DFT results

AM05 run on MgAgCu [P4/nmm] finished: enthalpy of formation = -0.08 eV per atom
r2SCAN-L run on LiAlC2O6 [R-3] finished: electron effective mass = 1.20 mₑ
HSE06+D3 run on H4SnNCl3 [R3], at a pressure of 1.5 GPa finished: volumetric strain = -10.86 %
optB88-vdW run on AgSc4Zr [P4/mmm] finished: mean density of states in a window of roughly ±0.2 eV centred on E_F = 1.559 states/eV per atom
r2SCAN run on Zr3Ti3MnCo2Pd3 [Cmm2] finished: enthalpy of formation = -0.40 eV per atom
HSE06 run on Pb2BiInS5 [Cmc2_1], lattice fixed to that of Ba2BiInS5 finished: calculated E_gap = 2.00 eV
PBEsol run on Gd3ZrO [P-4m2], -1.5% uniaxial strain along [001] finished: average volume per atom = 22.0 Å³ per atom
PBEsol run on elemental manganese [R-3m] finished: calculated E_gap = 0.00 eV [experimental value: Mn (P4132): band gap = 0 eV (a metal, no gap)]
PBEsol run on Mg3CdZn2Se6 [P3m1] finished: hole effective mass m_h* harmonically averaged over directions = 0.408 mₑ, Voigt–Reuss–Hill shear modulus = 17.44 GPa, modulus of elasticity (Hill average) = 47.11 GPa, elastic tensor component C11 = 76.44 GPa, elastic tensor component C12 = 42.13 GPa
PET-OMAD-S (machine-learned potential) run on CdMg2S2Se [R3m] finished: average volume per atom = 24.4 Å³ per atom
HSE06+D3(BJ) run on Sb4S5 [P2_1], at a pressure of 1 GPa finished: calculated E_gap = 1.83 eV
vdW-DF2 run on CaAg2Se2 [P-3m1] finished: bulk modulus B = 44 GPa
GAM run on HgZnSe2 [I-42d], at a pressure of 4.5 GPa finished: calculated E_gap = 0.26 eV
rev-vdW-DF2 run on Hf3TaN4 [P4/mmm] finished: mean density of states in a window of roughly ±0.2 eV centred on E_F = 0.304 states/eV per atom
optB88-vdW run on LaRhSiN [P4/nmm] finished: enthalpy of formation = -1.34 eV per atom
SevenNet-0 (machine-learned potential) run on MoPt2Ni2 [C2/m] (remark: doubtful: it relaxed to a cell whose proportions differ from the given one's by over 8%) finished: Voigt–Reuss–Hill shear modulus = 48.93 GPa, modulus of elasticity (Hill average) = 137.2 GPa, Voigt-Reuss-Hill Poisson ratio ν_VRH = 0.402, longitudinal wave speed c_L in a polycrystal = 4.493 km s⁻¹, isotropic aggregate V_S = 1.822 km s⁻¹, Debye temperature from elastic constants = 257.4 K
r2SCAN run on ZrRu3B [Pm-3m], lattice fixed to that of TaRu3B finished: calculated E_gap = 0.00 eV
r2SCAN run on Zr2AuCu [I4/mmm] finished: calculated E_gap = 0.00 eV
LDA run on CaTlSbBr6 [P312] finished: hole effective mass m_h* harmonically averaged over directions = 1.165 mₑ
evGW0@r2SCAN run on KLaSn2O6 [Imm2] finished: calculated min. direct gap = 3.992 eV
PET-OMat-S+D3(BJ) (machine-learned potential) run on CuAl3P2Se2 [P-4m2] (remark: without LO-TO splitting) finished: maximum zone-center phonon frequency (no LO-TO splitting) = 454 1/cm
PET-MAD-S 1.6 (machine-learned potential) run on rhombohedral potassium metaniobate [R3m], under uniaxial strain of +4.5% in the [11-20] direction finished: average volume per atom = 13.5 Å³ per atom [experimental value: unstrained KNbO3 (P4mm): volume = 12.98 Å³/atom (diffraction)]
BLYP run on nickel monogermanide [P4/nmm] finished: mean density of states in a window of roughly ±0.2 eV centred on E_F = 0.393 states/eV per atom, average Fermi velocity = 5.185 10⁵ m/s
PET-OMat-S (machine-learned potential) run on NiAuAl2 [R3m] finished: enthalpy of formation = -0.17 eV per atom
vdW-DF3-opt2 run on TiGeN2O [Cc] finished: average volume per atom = 15.4 Å³ per atom
LDA run on Hf3SiO8 [Immm] finished: E_mix (ref. SiO2 and HfO2, both P42/mnm) = 102.2 meV per atom
PBEsol run on Ca6PtAg [Amm2], +2.25% uniaxial strain along [010] (remark: without LO-TO splitting) finished: maximum zone-center phonon frequency (no LO-TO splitting) = 198 1/cm
MACE-MPA-0 (machine-learned potential) run on SrZrO3 [P63/mmc] finished: average volume per atom = 15.3 Å³ per atom [experimental value: SrZrO3 (Pnma): volume = 13.79 Å³/atom (diffraction)]
r2SCAN run on In3Al4P4As3 [R3m], at a pressure of 3 GPa finished: average volume per atom = 22.9 Å³ per atom
PBEsol on HSE06 bands with spin–orbit coupling run on wurtzite AlN [P63mc] finished: electron mobility (directional average, 300 K) = 841.6 cm²/(V s), basal-plane electron mobility at 300 K = 969.5 cm²/(V s), electron mobility μ_e in the c direction at 300 K = 585.6 cm²/(V s), electron mobility μ_n (avg. in strained plane, T = 300 K) = 777.6 cm²/(V s), mobility of electrons along the normal to the strained plane at T = 300 K = 969.5 cm²/(V s), hole mobility at 300 K averaged over x, y and z = 73.12 cm²/(V s) [experimental value: electron mobility = 426 cm²/(V s), hole mobility = 14 cm²/(V s) (298 K)]
MS2 run on hexagonal zirconium(II) oxide [P-62m] finished: mean density of states in a window of roughly ±0.2 eV centred on E_F = 0.029 states/eV per atom
optB88-vdW run on Mo4ZnGaC2 [P-6m2] finished: mean density of states in a window of roughly ±0.2 eV centred on E_F = 0.540 states/eV per atom